We ran DFT (r2SCAN) on O6 Sr3 Te1 (P2₁/c) and found that its ρ_calc is 5.42 g/cm3, its signed distance to the hull of all other phases (positive above) is 6 meV atom⁻¹ and its cohesive energy is 5.02 eV per atom.
We ran DFT (r2SCAN) on Al1 Ga14 O24 W1 (P1) and found that its ρ_calc is 6.14 g/cm3, its signed distance to the hull of all other phases (positive above) is 59 meV atom⁻¹ and its cohesive energy is 5.08 eV per atom.
When rock-salt EuTe (Fm-3m) is calculated with r2SCAN+rVV10, the magnetization M is 3.5 μ_B/atom.
When the (010) surface of F5 Na1 Zn2 (Cmcm) is calculated with r2SCAN+rVV10, the γ_surf is 0.6 J m⁻².
We ran rev-vdW-DF2 on bcc SF₆ (Im3̄m) and found that its average volume per atom is 14 Å³ per atom. Measurements on SF6 (C2/m) find a volume of 12.64 Å³/atom (diffraction).
When substitutional Na on the Hg site (Na_Hg) in Hg1 Mg2 Se3 (Cc) is calculated with r2SCAN+rVV10, against HSE06's band edges, the acceptor level above the VBM is 0.57 eV, the deepest defect transition level, from the nearer of the VBM and CBM is 0.57 eV, the defect luminescence band maximum is 1.09 eV and the classical barrier for nonradiative carrier capture is 0.55 eV.
We ran r2SCAN, at 300 K with vibrations on Mo1 O6 Y2 (P2₁2₁2₁) and found that its r2SCAN volume at room temperature including vibrational effects is 13.02 Å³ per atom. Experiment gives Mo1 O6 Y2 (C2/c) a volume of 12.70 Å³/atom (diffraction).
When Ni1 S5 Ta2 (Cmcm) is calculated with r2SCAN+rVV10, the E_form is -1.1 eV per atom.